According to r²SCAN, a Pb_Al center (site 2 of 3) in ordered Ga0.5Al0.5P in P3m1, trigonal (substitution level 1/9) (remark: doubtful) has a M_tot per cell of 0.125 μB and a highest spin magnetic moment among all atomic sites of 0.014 μB.
At the rVV10 level, GaInAlScO6 in R3, rhombohedral shows an enthalpy of formation of -2.6 eV/atom.
According to r²SCAN, CsGaS2-mC16 in C2/c has a bulk modulus B of 16 GPa.
According to PBE+D3, the theta-Al2O3(100) surface (5.8 Å thick film) has a γ_surf of 0.9 J/m². When Al2O3 (phase not stated) is measured, the mean surface energy is 0.905 J/m² (face).
According to PBE, a Ge_Ga center (site 2 of 3) in ordered In0.25Ga0.75N in P3m1, trigonal (8.33% Ge-doped) has a computed gap between the highest occupied and lowest unoccupied levels of 0.000 eV.
According to LDA, the (110) surface of fluorite SrF2 in Fm-3m (8.0 Å film) has a γ_surf of 0.7 J/m². Measurements on SrF2 (fluorite, Fm-3m) find a surface energy of 0.356 J/m² (controlled cleavage).
According to PBEsol, the (010) surface plane of lead chromium oxide (PbCrO4) in Cmmm, orthorhombic (6.7 Å thick film) has a workfunction of 5.9 eV.
According to rev-vdW-DF2, the (010) surface plane of iron nickel boride (FeNiB2) in P2_1/m, monoclinic (10.6 Å thick film) (remark: doubtful: it includes the strain energy of another functional's geometry) has a γ_surf of 3.3 J/m².
At the rev-vdW-DF2 level, a nanosheet of iron selenide (FeSe) in P4/nmm, tetragonal (2 monolayers) (remark: doubtful) shows a mean distance to the closest neighbouring atom of 2.300 Å, a geometric thickness (center to center of the outermost atoms) of 8.313 Å and an average layer-to-layer distance of 5.499 Å.
According to PBE, Ba3Zn3P2TeO14 in P321 has a lattice constant a of 8.625 Å and a cell length c of 5.352 Å. Measurements on it find a = 8.474, c = 5.282 Å (293 K, diffraction).
According to rev-vdW-DF2, a nanosheet of MoZrSe2Te2 in Cm, monoclinic (1L) has an electronic DOS in a window of about ±0.2 eV centered on the Fermi energy of 0.430 states/eV per atom.
At the r²SCAN level, the (010) surface of Pt5NiSi3 in Amm2 (16.9 Å film) (remark: doubtful: it includes the strain energy of another functional's geometry) shows a γ_surf of 1.5 J/m².
According to PBE, the (100) surface plane of scandium copper phosphide (ScCuP2) in P4/nmm, tetragonal (7.2 Å thick film) has an electronic DOS in a window of about ±0.2 eV centered on the Fermi energy of 0.343 states/eV per atom.
At the PBEsol level, the (100) surface plane of Ag-Cu-Sn compound AgCu2Sn in Pmn2_1, orthorhombic (8.9 Å thick film) shows an electronic DOS in a window of about ±0.2 eV centered on the Fermi energy of 0.295 states/eV per atom.
At the HSE06 level, gallium scandium aluminum phosphide (Ga2ScAlP4) in I2_12_12_1, orthorhombic (remark: doubtful: it includes the strain energy of another functional's geometry) shows a mixing energy relative to GaAlP2 and GaScP2 in the P-4m2 structure of 26.72 meV/atom.
According to HSE06, a nanosheet of Sb2S3 in Pnma, orthorhombic (2 monolayers) has a CBM depth below vacuum of 4.0 eV.
At the PBE level, an Al_Cu^{0} center (4-fold site) in copper indium aluminum oxide (Cu3In2AlO6) in C2/m, monoclinic (36-atom cell, μi = μi(pure element)) (remark: doubtful: it includes the strain energy of another functional's geometry) shows a defect formation energy of -0.5 eV.
According to r²SCAN, the ordered Cd0.25Zn0.75O(11-20) surface in P3m1, trigonal (6.6 Å thick film) has a computed direct band gap of 1.478 eV. In experiments on Cd0.25Zn0.75O (alloy, P63mc), the band gap is 2.46 eV (film, near-band-edge luminescence).
At the PET-MAD-S 1.6 (machine-learned potential) level, the In-Sn compound InSn3 in Fm-3m, cubic shows a highest phonon frequency at q = 0 for the cell used in the calculation of 91.35 1/cm.
According to PBE+D3, the Cu2SeBr(11-20) surface in R3m, rhombohedral (5.8 Å thick film) has an electronic DOS in a window of about ±0.2 eV centered on the Fermi energy of 1.022 states/eV per atom.
According to PBE, the (110) surface plane of Ir-Co-Ni compound IrCo2Ni in Pmmm, orthorhombic (8.4 Å thick film) (remark: not the ground state) has an electronic DOS in a window of about ±0.2 eV centered on the Fermi energy of 1.585 states/eV per atom, a spin polarisation near the Fermi level of -41.42 % and a highest spin magnetic moment among all atomic sites of 1.748 μB.
According to r2SCAN+rVV10, cobalt silver germanide (CoAgGe2) in Pmc2_1, orthorhombic has an electronic DOS in a window of about ±0.4 eV centered on the Fermi energy of 0.419 states/eV per atom.
At the LDA level, C49 TiSi2 in Cmcm shows a lattice constant a of 3.488 Å, a b-axis lattice constant of 13.26 Å, a cell length c of 3.530 Å, a mass density of 4.231 g/cc, a mean distance to the closest neighbouring atom of 2.466 Å and a shortest interatomic distance d_min of 2.373 Å. When it is measured, the density is 3.85 g/cm³ (C49, X-ray). When TiSi2 (Cmcm) is measured, a = 3.55, b = 13.49, c = 3.55 Å (film, X-ray diffraction, on the paper's own axes).
At the PBEsol level, Na2SbNbO6 in R-3, rhombohedral shows a computed band gap of 2.2 eV.